First-principles data

formula; symmetry; case; method; remark; result; lab value
Ga6NP5; C222; +2.4% biaxial strain parallel to (001); PW91; -; average electron effective mass 0.08 m₀; -
Rb6Ir3CoO12; R-3; -; PBE+U; -; computed E_CBM − E_VBM over the mesh k-points only (may exceed the true Eg, taken as 0 if below 0.1 eV) 0.46 eV; -
AuSb2; Fm-3m; -; optB88-vdW; -; mean atomic volume 27.3 Å^3/atom; volume = 24.57 Å³/atom (diffraction)
CsMnNiF5; C2/c; -; PBE+U; -; largest atomic spin magnetic moment 4.660 μ_B; -
VAl3O6; R3; +2% biaxial strain parallel to (0001); GGA-PBE; doubtful; ΔE vs. the undeformed cell 10.39 meV per atom; -
ordered CuGa0.5Al0.5O2; P-3m1; -; SevenNet-0 (machine-learned potential); -; "G_Hill 56.79 GPa; modulus of elasticity (Hill average) 152.8 GPa; C11 237.3 GPa; C12 86.62 GPa; C13 103.2 GPa; C33 507.8 GPa"; -
Y3In5N8; Cmm2; -; LDA; doubtful; hole conductivity effective mass (directional harmonic mean) 0.509 m₀; -
LiCl; Pm-3m; -; PET-OMAD-S (machine-learned potential); doubtful: it includes the strain energy of another functional's geometry; ΔHf -1.60 eV atom⁻¹; LiCl (phase not stated): formation enthalpy = -97.6 kcal/mol (from solid metal and gaseous halogen)
CoNiSi; F-43m; -; GGA-PBEsol; -; minimum optical phonon frequency ω_min at the Γ point (imaginary modes negative) 241.9 cm^-1; -
Zn2SnSe2Te; I4/mmm; -; LDA; -; mean atomic volume 22.4 Å^3/atom; -
ordered Cd0.5Zn0.5Te; P3m1; -; PET-OMat-S (machine-learned potential); -; mean atomic volume 32.9 Å^3/atom; -
half-Heusler LiMgBi; F-43m; -; LDA; -; minimum optical phonon frequency ω_min at the Γ point (imaginary modes negative) 206.8 cm^-1; -